When rhombohedral Cl6MgMnNa2 in R3 is calculated with r²SCAN+U, the net magnetic moment is 0.00 μB/atom.
When monoclinic EuGe2O7Sc in C2 is calculated with r²SCAN, the net magnetic moment is 0.55 μB/atom.
We ran r²SCAN on Li2Ag3NpS6 in C2/m and found that its net magnetic moment is 0.00 μB/atom.
When monoclinic CoO5ScSr2 in P21 is calculated with r²SCAN+U, the net magnetic moment is 0.00 μB/atom.
When tetragonal CaScY2 in P4/mmm is calculated with r²SCAN, the net magnetic moment is 0.00 μB/atom.
We ran r²SCAN+rVV10 on triclinic C28H28CoN2O12 in P-1 and found that its net magnetic moment is 0.04 μB/atom.
When orthorhombic Gd3O7Re in Cmcm is calculated with r²SCAN, the net magnetic moment is 0.00 μB/atom.
When monoclinic Cl8KPu2Rb in P2/m is calculated with r²SCAN+rVV10, the net magnetic moment is 0.00 μB/atom.
We ran r²SCAN on monoclinic CoPt3 in C2/m and found that its net magnetic moment is 0.75 μB/atom. When Co0.25Pt0.75 (Pm-3m) is measured, the saturation moment per atom is 0.7 μB.
When rhombohedral CaLa2N in R3m is calculated with r²SCAN+rVV10, the net magnetic moment is 0.23 μB/atom.
When CeBiOS2 in P4/nmm is calculated with r²SCAN+rVV10, the net magnetic moment is 0.16 μB/atom.
We ran r²SCAN+U on tetragonal CoO4PbRb2 in I-4 and found that its net magnetic moment is 0.38 μB/atom.
When monoclinic HfRuTi4 in C2/m is calculated with r²SCAN, the net magnetic moment is 0.00 μB/atom.
When triclinic Fe2Mn3O24P6Sn in P1 is calculated with r²SCAN+U, the net magnetic moment is 0.14 μB/atom.
We ran r²SCAN on tetragonal CrCs2H5 in P4/mmm and found that its net magnetic moment is 0.00 μB/atom.
When orthorhombic B4Fe3Rh2Y2 in Fmmm is calculated with r²SCAN, the net magnetic moment is 0.00 μB/atom.